DFT results

r²SCAN run on Ni2Cu3Zn2 (space group P-1) finished: permittivity at 633 nm (ε1) = -8.3, permittivity at 633 nm (ε2) = 16
r²SCAN run on CaAg2 (space group P6/mmm) finished: formation energy = -0.25 eV/atom; vs experimental value: CaAg2 (KHg2 type, Imma): formation enthalpy = -72.31 kJ/mol (solution calorimetry)
r²SCAN run on hafnium zirconium palladium antimonide (HfZr2Pd4Sb4) (space group Pm, no. 6) finished: states at the Fermi level per eV per atom of its element (Hf 5d) = 0.29, states at the Fermi level per eV per atom of its element (Zr 4d) = 0.41, states at the Fermi level per eV per atom of its element (Pd 4d) = 0.093, states at the Fermi level per eV per atom of its element (Sb 5s) = 0.008, states at the Fermi level per eV per atom of its element (Sb 5p) = 0.10
r2SCAN+rVV10 run on C6H8ClN3O2 (space group P21/c, no. 14) finished: field gradient Vzz (Cl) = 33.5 ×10²¹ V/m², field gradient's asymmetry (Cl) = 0.04, quadrupole coupling size (Cl) = 66.2 MHz, highest NQR line (Cl) = 33.1 MHz
r²SCAN run on KCd2P3O10 (space group P21/m) finished: field gradient Vzz (K) = 1.29 ×10²¹ V/m², field gradient's asymmetry (K) = 0.15, quadrupole coupling size (K) = 1.88 MHz, highest NQR line (K) = 0.945 MHz, field gradient Vzz (Cd) = 4.75 ×10²¹ V/m², field gradient's asymmetry (Cd) = 0.99
r²SCAN run on copper gold sulfide (CuAuS4) (space group P21/m, no. 11) finished: nearest neighbours (S–S) = 2.09 Å, nearest neighbours (Cu–S) = 2.30 Å, nearest neighbours (Au–S) = 2.37 Å
HSE run on chromium nitride (Cr5N6) (space group P63/mcm, no. 193) finished: calculated least direct gap = 0.43 eV
r²SCAN run on scandium rhenium oxide (Sc6ReO12) (space group R-3, no. 148) finished: electrons per atom (filled shells, Sc 3d) = 1.2, band centre from the valence band top (filled shells, Sc 3d) = -4.42 eV, electrons per atom (filled shells, Re 5d) = 4.0, band centre from the valence band top (filled shells, Re 5d) = -6.05 eV, electrons per atom (filled shells, O 2p) = 4.9, band centre from the valence band top (filled shells, O 2p) = -4.06 eV
r²SCAN run on intermetallic GdMgAu (space group P-62m, no. 189) finished: mean Bader charge (Gd) = 1.46 e, mean Bader charge (Mg) = 1.38 e, mean Bader charge (Au) = -2.84 e
r²SCAN run on Ba2Pd2Ge (space group Fdd2) finished: electrons per atom (filled shells, Ge 4p) = 3.6, band centre from the Fermi level (filled shells, Ge 4p) = -2.40 eV
r2SCAN+rVV10 run on CrSeS (space group P-3m1) finished: hole mass (in the ab plane) = 4.2 m_e, hole mass (along c) = 0.71 m_e
r²SCAN run on potassium sodium osmium oxide (K3NaOs2O9) (space group P63/mmc, no. 194) finished: colour CIELAB (L*) = 47, colour CIELAB (a*) = -1, colour CIELAB (b*) = -8, colour CIELAB (C*) = 8